Formula	Symmetry	System	Theory	Remark	Result	lab value
monoclinic caustic soda	-	(001) in-plane biaxial strain of +2%	PBEsol	-	unit-cell edge length a 3.475 angstrom; b-axis lattice constant 3.438 angstrom; c 5.618 angstrom; calculated density 2.077 g/cm^3; mean NN distance 1.413 angstrom; shortest bond length from H to its first coordination sphere 0.978 angstrom	unstrained NaOH (Cmcm): density = 2.03 g/cm³
BeGa₂O₄	P2₁/m, no. 11	(001) in-plane biaxial strain of +1.2%	r2SCAN	-	calculated minimum direct band gap 3.538 eV	-
MgGeO3	R32	-	rigid-ion Morse (force field)	-	bulk elastic modulus 197 GPa	MgGeO3 (ilmenite, R-3): bulk modulus = 187 GPa
alpha-germanium(II) telluride	-	-	PBEsol	-	V/N 26.2 Å³ per atom	GeTe (Fm-3m): volume = 26.81 Å³/atom (diffraction)
AgCu₂Sn	Amm2, no. 38	(100) in-plane biaxial strain of -0.75%	PBEsol	-	mean density of states in a window of roughly ±0.2 eV centred on EF 0.261 states/eV per atom; energy relative to the unstrained structure 1.020 meV atom⁻¹	-
SnGeBi4Te8	-	sheet	LDA	-	CBM depth below vacuum 4.66 eV	-
vanadium(IV) oxide (VO₂)	Pmc2₁, no. 26	pressurized to 3 GPa	r2SCAN	not the ground state; doubtful: the cells may differ in a second way, such as a distortion that only some of them made, so their differences needn't come from the stated change	magnetization M 0.02 μB per atom	-
rock-salt titanium(III) nitride	Fm3̄m, no. 225	(001) in-plane biaxial strain of +1%	PBEsol	without LO-TO splitting	ω_max(Γ) 544 cm-1	-
CsPbI3	Pm-3m	-	PBE	-	directional harmonic mean hole mass ⟨1/mh*⟩⁻¹ 0.153 m_0	-
TiVCo₂Si₂	Pmc2₁, no. 26	-1.2% axial strain in the [001] direction	PBE	-	V/N 12.5 Å³ per atom	-
Sc2GaN3	P-3m1	-1.2% biaxial strain in the (0001) plane	r2SCAN	-	unit-cell edge length a 3.098 angstrom; c 7.578 angstrom; calculated density 5.316 g/cm^3; mean NN distance 2.178 angstrom; shortest bond length from Sc to its first coordination sphere 2.204 angstrom; maximum distance from Sc to its first-shell neighbors 2.221 angstrom	-
ordered WS₁.₅Se₀.₅	P6̄m2, no. 187	P6̄m2 ordered phase, 20% dissimilar pairs	HSE06	-	calculated band gap 1.07 eV	-
beta-trisilicon tetranitride	P6₃/m, no. 176	starting from the P63/m structure	PBEsol	doubtful: it includes the strain energy of another functional's geometry	energy difference ΔE with respect to the P31c phase -0.30 meV atom⁻¹	-
Cs3SbAsCl9	P3m1	-	TPSS	-	directional harmonic mean hole mass ⟨1/mh*⟩⁻¹ 1.231 m_0	-
ordered In₀.₅Ga₀.₅S	-	sheet, +1.5% in-plane biaxial strain	PBEsol+SOC	doubtful	ionization energy 6.44 eV	-
ordered In₀.₂₅Ga₀.₂₅Al₀.₅Sb	Pmm2, no. 25	pressurized to 4 GPa	PET-OMAD-S (machine-learned potential)	-	V/N 28.1 Å³ per atom	-
Si₆Ge₅Sn	Cm, no. 8	-	GLLB-SC	-	directional harmonic mean hole mass ⟨1/mh*⟩⁻¹ 0.134 m_0	-
sodium bromide (NaBr)	Pm3̄m, no. 221	-	PET-MAD-S 1.6 (machine-learned potential)	-	V/N 25.0 Å³ per atom	NaBr (Fm-3m): volume = 26.65 Å³/atom (305 K, diffraction)
PtInAl₂	P3̄m1, no. 164	-	PBE	doubtful: it includes the strain energy of another functional's geometry	formation energy from the elements -0.46 eV atom⁻¹	-
ordered Si₀.₅Ge₀.₅	P6₃mc, no. 186	(112̄0) in-plane biaxial strain of -4.5%	PET-OMAD-S (machine-learned potential)	-	V/N 20.1 Å³ per atom	-
AgIn	R-3m	-	PBE	-	V/N 21.5 Å³ per atom	-
ordered Ga₁.₅Al₀.₅O₃	Cm, no. 8	+1.5% axial strain in the [001] direction	PBEsol	-	V/N 10.4 Å³ per atom	-
ordered Ge₀.₂₅Si₀.₇₅O₂	C2, no. 5	(001) in-plane biaxial strain of +2%	rigid-ion Morse (force field)	-	V/N 15.3 Å³ per atom	-
Li₂SbVO₆	R3̄, no. 148	-	PET-MAD-S 1.6 (machine-learned potential)	-	bulk elastic modulus 163 GPa	-
eta2-AlCu	-	+1.6% axial strain in the [100] direction	EAM (force field)	-	energy relative to the unstrained structure 2.116 meV atom⁻¹; uniaxial stress σ (positive in tension) 3.174 GPa	-
Al₂NP	P3m1, no. 156	(0001) in-plane biaxial strain of -1%	PET-OMat-S (machine-learned potential)	-	V/N 15.0 Å³ per atom	-
ScBiO2Se	I4mm	-	PBEsol	-	formation energy from the elements -1.98 eV atom⁻¹	-
CPb₂O₆	C2, no. 5	-	LDA	doubtful: it includes the strain energy of another functional's geometry	formation energy from the elements -1.19 eV atom⁻¹	-
Hf3Ti2N5	R-3m	-2.25% biaxial strain in the (0001) plane, other dimensions held	PBE	-	calculated band gap 0.00 eV	-
TiO2	P42/nmc	at 8 GPa	HSE06	-	calculated band gap 3.95 eV	TiO2 (phase not stated) at ambient pressure: band gap = 3.2 eV
ordered Zr₀.₅Ti₀.₅Si	Pmmn, no. 59	-	PBE	-	mean density of states in a window of roughly ±0.2 eV centred on EF 0.431 states/eV per atom	-
alpha-caesium tin bromide	-	-	GLLB-SC	-	directional harmonic mean hole mass ⟨1/mh*⟩⁻¹ 0.074 m_0	-